Calculated properties

According to r2SCAN+rVV10, Ba2S3Zn(100) surface [Pnma] (Ba termination above S (out of ZnS), half a plane of Ba, S, Zn (out of ZnS) and S, from the bulk band edges) has an ionization potential of 2.93 eV.

At the r2SCAN+rVV10 level, the (100) surface of NH4AgMoS4 [I-4] (ending in S over S and H, from the bulk band edges) shows an ionization potential of 6.11 eV.

At the DFT (r2SCAN) level, a (001) slab of euclase (AlBeHO5Si) (H termination above O, from the bulk band edges) shows an ionization potential of 8.03 eV.

According to hybrid DFT (HSE06), the (100) surface of NdHO [P4/nmm] (ending in Nd2H2O2 over HO, from the bulk band edges) (remark: 4f levels left out) has an ionization potential of 4.46 eV.

According to r2SCAN+rVV10, the (100) surface of GeSe2 [Ibam] (ending in Se over Ge, from the bulk band edges) has an ionization potential of 6.00 eV.

According to r2SCAN+rVV10, C14H10AgN5O3S2(001) surface [P2/c] (O termination above AgNO, from the bulk band edges) has an ionization potential of 7.13 eV.

At the r2SCAN+U level, the (010) surface of Bi2NiMnO6 [P21/c] (ending in O over O, from the bulk band edges) shows an ionization potential of 5.77 eV.

According to DFT (r2SCAN), the (100) surface of K2Zn(NH2)4 [P-1] (ending in 3 H (out of 4 H) over half a plane of N, N, H (out of 4 H) and Zn, from the bulk band edges) has an ionization potential of 4.44 eV.

According to r2SCAN+U, the (001) surface of NaCr3O8 [C2/m] (ending in half a plane of Na over O, from the bulk band edges) has an ionization potential of 5.97 eV.

At the DFT (r2SCAN) level, InMg2N4P(230) surface [Pmn21] (MgIn (out of Mg4In2P2N4) termination above N, N, Mg3InP2N4 (out of Mg4In2P2N4) and N, from the bulk band edges) shows an ionization potential of 4.47 eV.

At the hybrid DFT (HSE06) level, monoclinic Dy2O3(20-1) surface (O termination above O and 2 Dy, from the bulk band edges) (remark: 4f levels left out) shows an ionization potential of 7.23 eV.

According to DFT (r2SCAN), alpha-BeO(11-20) surface (BeO termination above BeO, from the bulk band edges) has an ionization potential of 7.66 eV.

At the r2SCAN+rVV10 level, Ga2S3(0001) surface [R-3m] (S termination above Ga, from the bulk band edges) shows an ionization potential of 6.74 eV.

At the r2SCAN+rVV10 level, Ag3RbTe2(111) surface [C2/m] (Ag termination above Te, from the bulk band edges) shows an ionization potential of 4.26 eV.

At the r2SCAN+rVV10 level, the (110) surface of AlSb [F-43m] (ending in AlSb over AlSb, from the bulk band edges) shows an ionization potential of 5.06 eV. In the lab, it shows an ionisation energy of 5.15 eV (single crystal, (110) face, photoelectric threshold).

At the DFT (r2SCAN) level, chalcopyrite AlAs2Ga(101) surface (half a plane of As termination above Ga, As and Al, from the bulk band edges) shows an ionization potential of 5.18 eV.

According to hybrid DFT (HSE06), the (001) surface of In3SbS6 [P21/m] (ending in S over In, S and In, from the bulk band edges) has an ionization potential of 6.79 eV.

At the hybrid DFT (HSE06) level, Ba2CaO6Si2(0001) surface [R-3m] (Si termination above Ba, from the bulk band edges) shows an ionization potential of 5.81 eV.

At the DFT (r2SCAN) level, the (100) surface of Y3Si2O8Cl [Pnma] (ending in YO2 over 2 O, from the bulk band edges) shows an ionization potential of 6.83 eV.

According to DFT (r2SCAN), the (100) surface of Rh2S3 [Pbcn] (ending in S over Rh, from the bulk band edges) has an ionization potential of 5.32 eV.

According to hybrid DFT (HSE06), the (001) surface of ThNI [P4/nmm] (ending in I over Th, from the bulk band edges) has an ionization potential of 6.51 eV.

According to DFT (r2SCAN), the (01-12) surface of Co2Sn3Te3 [R-3] (ending in half a plane of Sn over Te, from the bulk band edges) has an ionization potential of 4.67 eV.

At the hybrid DFT (HSE06) level, Sb2Se3(20-1) surface [C2/m] (Se termination above Sb, from the bulk band edges) shows an ionization potential of 4.94 eV. As measured, Sb2Se3 (orthorhombic, Pbnm setting, Pnma) has an ionisation energy of 5.13 eV ((100) face, XPS valence band edge and secondary electron cut-off).

At the hybrid DFT (HSE06) level, GdInO3(10-10) surface [P63cm] (O termination above GdInO, O and GdInO3, from the bulk band edges) shows an ionization potential of 6.11 eV.